Computed values

When Ag₁₀PdPt (space group C2/m, No. 12) is calculated with DFT (PBEsol), the longitudinal speed of sound in a polycrystal is 4.035 km/s, the transverse speed of sound in a polycrystal is 1.876 km/s and the elastic Debye temperature is 248.4 K.
We ran PET-OMat-S (machine-learned potential) on Sc2TiSnN (space group P4/mmm) and found that its shear modulus (Hill average) is 59.33 GPa, its Young's modulus (Hill average) is 151.0 GPa, its elastic constant C11 is 180.0 GPa, its elastic constant C12 is 54.19 GPa, its elastic constant C13 is 79.37 GPa and its elastic constant C33 is 221.6 GPa.
When GeLaNiSn₂ (space group I4mm, No. 107) is calculated with HISS, the calculated band gap is 0.00 eV.
We ran DFT (PBEsol) on AlRhS₆Sc₂ (space group R3̄, No. 148) and found that its bulk modulus is 77 GPa.
We ran r2SCAN+D3(BJ)+SOC on TiSnPtS6 (space group R3) and found that its volume is 20.8 Å³/atom.
We ran DFT (PBEsol) on wurtzite AlN (space group P63mc) (-1% uniaxial strain along [0001]) and found that its volume is 10.4 Å³/atom. Experimentally, unstrained AlN (P63mc) has a volume of 10.43 Å³/atom (diffraction).
We ran DFT (PBEsol) on Sc2ZrGaN (space group P4/mmm) and found that its bulk modulus is 133 GPa.
We ran HSE06 hybrid DFT on Ba4Ge3O10 (space group I4/mmm) (+0.75% uniaxial strain along [110]) and found that its lowest optical phonon at the zone centre (negative if imaginary) is 65.57 cm⁻¹.
When Al₂N₃Sc (space group Imm2, No. 44) is calculated with DFT (PBEsol), the energy of formation is -1.47 eV/atom.
We ran r2SCAN meta-GGA on MoV (space group Pm3̄m, No. 221) (1 + 1 superlattice) and found that its energy of formation is -0.13 eV/atom.
We ran HSE06 hybrid DFT on ordered Cs₀.₅K₀.₅CaP (space group P4mm, No. 99) and found that its calculated smallest direct gap is 2.451 eV.
When Ba₂MgO₆Se (space group Fm3̄m, No. 225) is calculated with PBEsol+SOC, the calculated smallest direct gap is 0.891 eV.